formula; symmetry; system; theory; remark; result; experiment
V₂CN; P4/mmm, #123; -2.4% biaxial strain in the (110) plane; DFT-LDA; without LO-TO splitting; highest phonon wavenumber at q = 0 (without LO–TO splitting) 709 cm^-1; -
D022 TaPd₃; -; -; EAM (force field); -; cell volume per atom 15.7 Å^3/atom; volume = 15.01 Å³/atom (diffraction)
Mg₃Zn₅O₈; Pm, #6; -; r²SCAN; -; formation energy from the elements -2.14 eV atom⁻¹; -
PbZnSeTe; Fmmm, #69; at 6 GPa; PET-OMat-S (machine-learned potential); -; cell volume per atom 24.1 Å^3/atom; -
InGa₇Se₈; P3m1, #156; +1.2% shear strain between [1-100] and [0001]; r2SCAN+D3(BJ); -; CBM effective mass 0.14 m_0; -
CuSnO₂; -; nanosheet, +2.4% biaxial strain in its plane; r²SCAN; -; "DOS within ~0.2 eV of EF 0.287 states/eV per atom; strain energy 14.26 meV per atom; mean in-plane 2D stress (positive = tensile) 2.648 N/m"; -
AgAl₃; P6₃/mmc, #194; -; PET-OMAD-S (machine-learned potential); -; cell volume per atom 17.7 Å^3/atom; -
BaSrZr2O6; Fm-3m; -; PET-OMAD-S+D3(BJ) (machine-learned potential); -; cell volume per atom 14.1 Å^3/atom; -
GaTe; -; nanosheet, +1.5% uniaxial strain in its plane, at right angles to a shortest lattice vector; WC; -; conduction band minimum below the vacuum level 4.02 eV; -
Ga2TeSe; P3m1; +0.8% biaxial strain in the (0001) plane; PET-OMat-S+D3(BJ) (machine-learned potential); -; cell volume per atom 27.4 Å^3/atom; -
LiNi₃Cu₃Ga; Amm2, #38; -; AM05; -; DOS within ~0.2 eV of EF 0.533 states/eV per atom; -
Al₂Ga₂NP₃; R3m, #160; at 3 GPa; GGA-PBEsol; -; volume strain εV -2.962 %; -